crystal & space group & case & theory & remark & maximum zone-center phonon frequency (no LO-TO splitting) [cm⁻¹] & expt. \\
\hline
hexagonal hafnium nickel germanide (HfNi$_6$Ge) & #187 & - & MACE-MPA-0 (machine-learned potential) & without LO-TO splitting & 240 & - \\
tetragonal Ga$_4$AlP$_4$As & #119 & - & DFT-HSE06 & without LO-TO splitting & 460 & - \\
orthorhombic Ga$_5$Al$_3$Sb$_4$As$_4$ & #38 & [100] axis strained by +3%, remaining dimensions unchanged & DFT-r2SCAN & without LO-TO splitting & 336 & - \\
trigonal SnGe$_6$Si & #156 & - & DFT-HSE06 & without LO-TO splitting & 376 & - \\
rock-salt ZnO & - & - & PET-OMAD-S (machine-learned potential) & without LO-TO splitting & 249 & ZnO (P63mc): highest zone-centre phonon 551.7 cm⁻¹ (single crystal, 10 K, inelastic neutron scattering) \\
cubic barium ruthenium aluminum oxide (Ba$_2$RuAlO$_6$) & #225 & +3% shear deformation between [110] and [001] & HSE12 & not the ground state; without LO-TO splitting & 763 & - \\
orthorhombic Rb$_2$Na$_2$MgZn$_3$As$_4$ & #42 & - & PET-OMat-S+D3(BJ) (machine-learned potential) & without LO-TO splitting & 305 & - \\
tetragonal Hf-Pt-Ni compound HfPtNi$_2$ & #123 & - & DFT-PBEsol & without LO-TO splitting & 233 & - \\